According to r²SCAN, OsFeSc₄CsTe₂ in Pmm2 has a shear modulus G of 26 GPa and a Young's modulus E of 64 GPa.

According to HSE06 (on a learned potential's structures, which DFT didn't relax again where its forces were small, with any size correction from that potential's own relaxations, and in HSE06's lattice), La2Mn2O3Se2 in I4/mmm (remark: here with no correction for the supercell's size) has a copper interstitial migration energy along the most favorable pathway (HSE06) of 0.33 eV.

According to r²SCAN, CaGa4Ge2 in C2 (no spin) has a cell volume per atom of 20.5 A^3/atom.

According to r²SCAN+rVV10, LiB4N4 in C2/m has a shear modulus G of 70 GPa and a Young's modulus E of 171 GPa.

According to r²SCAN, GaBe₂PN₄ in I-4 has a crystal density of 4.21 g/cm3, an energy relative to the most stable decomposition products of 23 meV atom⁻¹ and an energy of cohesion of 5.12 eV atom⁻¹.

According to r²SCAN, OsAgO₃ in F-43m has a shear modulus G of 73 GPa and a Young's modulus E of 189 GPa.

According to r²SCAN+U, olivine MgLiAsO₄ has an E_form of -2.27 eV atom⁻¹.

According to HSE06, ZnBeGe₂As₄ in I-4 has a computed band gap of 1.30 eV.

According to r²SCAN, protoenstatite (magnesium metasilicate) has a cell volume per atom of 10.8 A^3/atom. Experimentally, it has a volume of 10.76 Å³/atom (298 K, diffraction).

At the r²SCAN level, Cd₄Hg₂Au₂Pd₃ in Cmmm shows a cell volume per atom of 18.5 A^3/atom.

At the HSE06 level, HgCuSBr in P2₁/m shows an E_form of -0.42 eV atom⁻¹.

At the HSE06 level, IrCr₃Cd₂S₈ in P4₃32 shows a computed Eg (direct) of 2.31 eV.

According to r²SCAN, Th₂GeTe(10-17) in R-3m has an electron work function of 3.38 eV.

According to r²SCAN, InGaAl2O6 in C2/c has a clamped-ion permittivity ε∞ computed with the r2SCAN functional of 3.34.

At the r²SCAN level, TaCsN₂(100) in I-42d shows a valence band maximum below the vacuum level of 2.83 eV.

According to r²SCAN, Hf5TlPbB8 in P3m1 has a ⟨γ⟩_Wulff of 0.80 J/m², a percentage area of the main crystallographic form in the equilibrium habit of 78 %, a Wulff shape flatness of 6.59, a particle elongation (Gibbs–Wulff construction) of 1, a sphericity of the Wulff shape of 0.54 and an E_f of a 5 nm nanoparticle of -0.693 eV atom⁻¹.

At the r²SCAN level, BeHfTe in P-3m1 shows a cell volume per atom of 21.0 A^3/atom.

According to r²SCAN+rVV10, Mo₃Ta₄Te₁₄ in P-62c has a maximum magnetic moment on an individual atom of 0.42 μB, a magnetic polarization J of 0.00 T and a ferromagnetic stabilization energy relative to the lowest competing magnetic order of -3 meV per magnetic atom.

According to r²SCAN+U+rVV10, Mo₂TaO₈(201) in Cm has a specific surface energy of 0.78 J/m².

At the r²SCAN, with faces that a learned potential relaxed and DFT didn't level, Gd4NiGe3O13 in P63 shows a formation energy of a 5 nm nanoparticle from MLIP-relaxed slabs (no DFT relaxation) of -2.545 eV atom⁻¹.

According to r²SCAN+U, W₁₂CrY₁₁O₄₈ in P2/m has a crystal density of 7.19 g/cm3 and an energy relative to the most stable decomposition products of 75 meV atom⁻¹.

According to r²SCAN, Ir₈SnSi₁₃S₁₁ in P1 has a cell volume per atom of 16.8 A^3/atom.

According to r²SCAN+rVV10, Y2ZrO4F2 in P-3m1 has a shear modulus G of 80 GPa and a Young's modulus E of 208 GPa.

At the r²SCAN+U level, FeVO4 in Cmcm shows a formation energy of a surface O vacancy of 2.54 eV.

According to r²SCAN, the (105) surface of Be4GeS6 in I-42d (remark: may be polar) has a specific surface energy of 0.71 J/m².

At the r²SCAN level, cobalt monosilicide in Cmcm shows a crystal density of 6.68 g/cm3, an energy of cohesion of 4.87 eV atom⁻¹ and an electronic DOS g(EF) of 0.492 per eV per atom. Experiment gives CoSi (FeSi type, P213) a density of 6.571 g/cm³ (X-ray).

According to r²SCAN, a dilute Mn solute in MnNb₁₅C₁₆ in Im-3m has a solution energy E_sol of the solute of 0.77 eV, a dopant solution energy at the solubility limit of 0.89 eV, an impurity relaxation volume Ω_rel of -1.6 Å³ and a vacancy–solute binding energy Eb of 0.31 eV.

At the r²SCAN level, La2Ta2O7Cl2 in C2/m shows a cell volume per atom of 16.3 A^3/atom.

At the r²SCAN level, Zn₄Hg₄Fe₁₇Mg in P4/m shows a maximum magnetic moment on an individual atom of 2.96 μB, a magnetic polarization J of 1.50 T, a Fermi-level spin polarization magnitude of 51 % and a ferromagnetic stabilization energy relative to the lowest competing magnetic order of 28 meV per magnetic atom.

At the PBEsol level, SnIr₂TaZrSb in P-4m2 shows a total magnetic moment per atom of 0.00 μ_B/atom.

At the r²SCAN level, the (11-1) surface of Pr2TiN3 in C2/c shows a specific surface energy of 1.34 J/m².

At the r²SCAN level, Os₃CoSi₄(211) in Im-3m shows an electron work function of 4.92 eV.